Calculated properties

At the r2SCAN level, AlGaN2 (P4/mmm) (-0.5% uniaxial strain along [110]) shows a volume of 8.8 Å³ per atom. According to GFN1-xTB (tight binding), brookite (titanium dioxide) (under biaxial strain of +1.6% in the (010) plane, other dimensions fixed) has a hole mass (harmonic mean over directions) of 3.610 m_e, an energy relative to the unstrained cell of 4.663 meV/atom and a mean in-plane stress, positive in tension of 4.672 GPa. Experimentally, unstrained TiO2 (anatase, I41/amd) has a hole mass of 0.8 m_e (298 K). At the PBE level, C15 NaPt2 (Fd-3m) (remark: without LO-TO splitting) shows a highest zone-center phonon frequency of 232 cm⁻¹. According to GFN1-xTB (tight binding), TaMo3S6Se2 (Imm2, #44) has a theoretical band gap of 0.00 eV. At the PBEsol level, Cd5ZnS5Se (P3m1, #156) shows a mean electron effective mass of 0.11 electron masses. At the PBEsol level, Ti3PtSi4 (titanium platinum silicide) (Pm, #6) shows a volume of 14.5 Å³ per atom. According to PET-OMAD-S (machine-learned potential), GaSn2N (P63/mmc) has a volume of 18.7 Å³ per atom. According to HSE06@PBE, ordered Ge2.5Si0.5N4 (I-4, #82) (+2% biaxial strain parallel to (001)) has a theoretical smallest direct gap of 3.558 eV. At the PBE level, K2PtC2 (potassium platinum carbide) (P-3m1, #164) (under biaxial strain of +2% in the (0001) plane, other dimensions fixed) (remark: doubtful) shows a hole mass (harmonic mean over directions) of 0.498 m_e. According to rigid-ion Morse (force field), Sr2CaO3 (strontium calcium oxide) (P-3m1, #164) (-2.4% biaxial strain parallel to (0001)) (remark: without LO-TO splitting) has a highest zone-center phonon frequency of 527 cm⁻¹. According to r2SCAN, forsterite (magnesium orthosilicate) has a lattice constant a of 10.16 Å, a lattice constant b of 5.962 Å, a lattice constant c of 4.748 Å, a density of 3.249 g/cm³, a mean distance to the nearest neighbour of 1.754 Å and a shortest distance from Mg to another atom of 2.042 Å. In the lab, Mg2SiO4 (Pnma) shows a = 10.205, b = 5.984, c = 4.754 Å (295 K, diffraction, on the paper's own axes) and a density of 3.22 g/cm³ (olivine). At the LDA level, TiPt2NiSi4 (titanium platinum nickel silicide) (Pm, #6) (uniaxial [010] strain of +2%) shows a density of states within about 0.2 eV of the Fermi level of 0.576 states/eV per atom.